[r²SCAN+U+rVV10] Rb3Mo2Cl9 (space group P63/mmc): rms displacement along one axis at 0 K (Rb) = 0.060 Å, rms displacement along one axis at 0 K (Mo) = 0.042 Å, rms displacement along one axis at 0 K (Cl) = 0.064 Å
[r²SCAN+rVV10] indium gallium sulfide InGaS₃ (space group Cmc2₁, no. 36), T = 300 K: median speed (heat carriers along the best direction) = 2.0 km/s, median lifetime (heat carriers along the best direction) = 28 ps
[DFT (r2SCAN)] CuGa₃As₂Te₂ (space group P4̄m2, no. 115): Frohlich mass (hole) = 0.33 m_e, Frohlich mass (electron) = 0.051 m_e
[DFT (r2SCAN)] B2 YZn (space group Pm-3m): highest phonon frequency = 175 cm-1, mean phonon frequency = 113 cm-1, Debye temperature of the mean phonon frequency = 217 K, widest phonon gap = 0 cm-1, zero point energy = 21.1 meV/atom, isochoric specific heat at 298 K = 0.315 J/(g K) [experiment: Debye temperature = 307 K (from the elastic constants, on a single crystal)]
[HSE06 + SOC] ordered Cd₀.₅Zn₀.₅Te (space group Cm, no. 8), holes: Seebeck coefficient at 300 K (doping 1e+18 per cm³) = 432 μV/K, Seebeck coefficient at 300 K (doping 1e+19 per cm³) = 249 μV/K, Seebeck coefficient at 300 K (doping 1e+20 per cm³) = 104 μV/K, Seebeck coefficient at 300 K (doping 1e+21 per cm³) = 29 μV/K
[HSE06 + SOC] LaMoO5 (space group P21/c), electrons: Seebeck coefficient at 600 K (doping 1e+18 per cm³) = -716 μV/K, Seebeck coefficient at 600 K (doping 1e+19 per cm³) = -518 μV/K, Seebeck coefficient at 600 K (doping 1e+20 per cm³) = -320 μV/K, Seebeck coefficient at 600 K (doping 1e+21 per cm³) = -127 μV/K
[r²SCAN+rVV10] AmOBr (space group P4/nmm, no. 129), T = 300 K: frequency below which heat is carried in 100 nm grains (50%) = 65 cm-1, frequency below which heat is carried in 100 nm grains (90%) = 350 cm-1
[DFT (r2SCAN)] silver aluminum chromium selenide AgAlCr₄Se₈ (space group F4̄3m, no. 216), T = 600 K: lattice thermal conductivity = 2.6 W/(m K), isotopically pure lattice thermal conductivity = 2.7 W/(m K), lattice thermal conductivity in 100 nm grains = 1.6 W/(m K), lattice thermal diffusivity = 1.4 mm²/s, isochoric heat capacity = 1.89 MJ/(m³ K), heat capacity weighted anharmonic linewidth percent of frequency = 2.4
[HSE06 + SOC] β-SrNH, electrons: highest power factor over relaxation time (300 K) = 11 ×10¹⁰ W/(m K² s), highest power factor over relaxation time (600 K) = 33 ×10¹⁰ W/(m K² s), highest power factor over relaxation time (900 K) = 64 ×10¹⁰ W/(m K² s)
[r²SCAN+rVV10 and r²SCAN] orthorhombic SiP (remark: signs depend on the cell's orientation): piezoelectric stress coefficient (e15) = 0.01 C/m², piezoelectric stress coefficient (e24) = 0.02 C/m², piezoelectric stress coefficient (e31) = 0.00 C/m², piezoelectric stress coefficient (e32) = 0.00 C/m², piezoelectric stress coefficient (e33) = 0.03 C/m²
[r²SCAN + SOC] strontium lanthanum iodide SrLaI₄ (space group C2/c, no. 15) (remark: The undoped crystal's own electrons and holes change the coefficient by 10 μV/K or more up to 10²⁰ per cm³ at 300 K, up to 10²⁰ at 600 K and up to 10²⁰ at 900 K, and the second set's often at heavier doping and lower temperature too. Those values hang on the overlap, and on giving electrons and holes the same relaxation time. r2SCAN can close a real gap): undoped conductivity over relaxation time (best conducting, 300 K) = 120 ×10¹⁸ per Ω m s, undoped conductivity over relaxation time (best conducting, 600 K) = 150 ×10¹⁸ per Ω m s, undoped conductivity over relaxation time (best conducting, 900 K) = 160 ×10¹⁸ per Ω m s, undoped conductivity over relaxation time (second, 300 K) = 0.33 ×10¹⁸ per Ω m s, undoped conductivity over relaxation time (second, 600 K) = 0.40 ×10¹⁸ per Ω m s, undoped conductivity over relaxation time (second, 900 K) = 0.48 ×10¹⁸ per Ω m s
[DFT (r2SCAN)] RuO₂F (space group Pnna, no. 52): highest phonon frequency = 696 cm-1, mean phonon frequency = 366 cm-1, Debye temperature of the mean phonon frequency = 703 K, widest phonon gap = 35 cm-1, zero point energy = 68.1 meV/atom, isochoric specific heat at 298 K = 0.495 J/(g K)
[DFT (r2SCAN)] Ag3Sc(PO4)2 (space group C2/m) (remark: has imaginary modes): most imaginary phonon frequency = -82 cm-1, highest phonon frequency = 1161 cm-1, highest longitudinal phonon frequency at gamma = 1161 cm-1
[DFT (r2SCAN)] LaIr2Si2 (space group I4/mmm): mean phonon frequency (La) = 120 cm-1, mean phonon frequency (Ir) = 137 cm-1, mean phonon frequency (Si) = 332 cm-1
[r²SCAN+U] BiCoSbO₆ (space group P4₂nm, no. 102): mean phonon frequency = 356 cm-1, Debye temperature of the mean phonon frequency = 684 K, widest phonon gap = 58 cm-1, zero point energy = 66.3 meV/atom, isochoric specific heat at 298 K = 0.354 J/(g K)
[DFT (r2SCAN)] SrGeS₂ (space group Pm, no. 6): nearest neighbours (Ge–S) = 2.28 Å, nearest neighbours (Sr–S) = 2.98 Å
[DFT (r2SCAN)] NaCd4P3 (space group R-3m): mean longitudinal polar phonon = 21 meV
[r²SCAN + SOC] AgMg2AlSe4 (space group I-42m), electrons: Seebeck coefficient at 900 K (doping 1e+18 per cm³) = -431 μV/K, Seebeck coefficient at 900 K (doping 1e+19 per cm³) = -239 μV/K, Seebeck coefficient at 900 K (doping 1e+20 per cm³) = -88 μV/K
[r²SCAN+rVV10] PbBi4Te7 (space group P-3m1), at 300 K: lattice thermal conductivity (a) = 1.6 W/(m K), lattice thermal conductivity (b) = 1.6 W/(m K), lattice thermal conductivity (c) = 0.52 W/(m K) [experiment: thermal conductivity = 1.71 W/(m K) (in the basal plane, 295 K, less the electrons' part, phonon part of the measured thermal conductivity), thermal conductivity = 0.52 W/(m K) (along c, 295 K, less the electrons' part, phonon part of the measured thermal conductivity)]
[DFT (r2SCAN)] ordered Hf₀.₈₇₅Ti₀.₁₂₅O₂ (space group P1, no. 1): refractive indices for light polarised (at θ = 3° from z and φ = 144° from x) = 2.195, refractive indices for light polarised (at θ = 87° from z and φ = −49° from x) = 2.214, refractive indices for light polarised (at θ = 89° from z and φ = 41° from x) = 2.257
[r²SCAN+rVV10] Zn3BeTe4 (space group P-43m), at 300 K: frequency below which heat is carried in 100 nm grains (50%) = 57 cm-1, frequency below which heat is carried in 100 nm grains (90%) = 98 cm-1
[DFT (r2SCAN)] ordered Ga₀.₅Al₁.₅O₃ (space group P1̄, no. 2), O 1s core level, reference: IrO2, in space group 136: binding energy from the valence band top = 529.10 eV, binding energy shift = -0.90 eV, initial state part of the shift = -3.49 eV, screening part of the shift = 2.59 eV
[DFT (r2SCAN)] gadolinium zirconium oxide Gd₄Zr₃O₁₂ (space group P1̄, no. 2), T = 600 K: frequency below which heat is carried (50%) = 55 cm-1, frequency below which heat is carried (90%) = 157 cm-1
[r²SCAN + SOC] BeZnGe₂As₄ (space group I4̄2m, no. 121) (remark: The undoped crystal's own electrons and holes change the coefficient by 10 μV/K or more up to 10¹⁹ per cm³ at 300 K, up to 10²⁰ at 600 K and up to 10²⁰ at 900 K, and the second set's often at heavier doping and lower temperature too. Those values, of which some even have their sign reversed, hang on the gap, and on giving electrons and holes the same relaxation time. r2SCAN can close a real gap. HSE06 gives these bands a gap of 0.37 eV): undoped conductivity over relaxation time (300 K) = 0.65 ×10¹⁸ per Ω m s, undoped conductivity over relaxation time (600 K) = 2.3 ×10¹⁸ per Ω m s, undoped conductivity over relaxation time (900 K) = 4.9 ×10¹⁸ per Ω m s